Formula, Space group, Functional, ε(0), experiment
monoclinic Ge1 O2, C2/c, r²SCAN, 7.3, "Ge1 O2 (P42/mnm): static permittivity = 14.5 (single crystal, in the basal plane, infrared reflectance)"